Computed values

formula  case  functional  remark  top optical phonon [cm-1]  expt.
zinc-blende ZnS  +0.5% biaxial strain in the (001) plane  CHGNet 0.3.0 (machine-learned potential)  without LO-TO splitting  238  unstrained ZnS (F-43m): highest zone-centre phonon = 277 cm⁻¹ (Raman scattering at room temperature)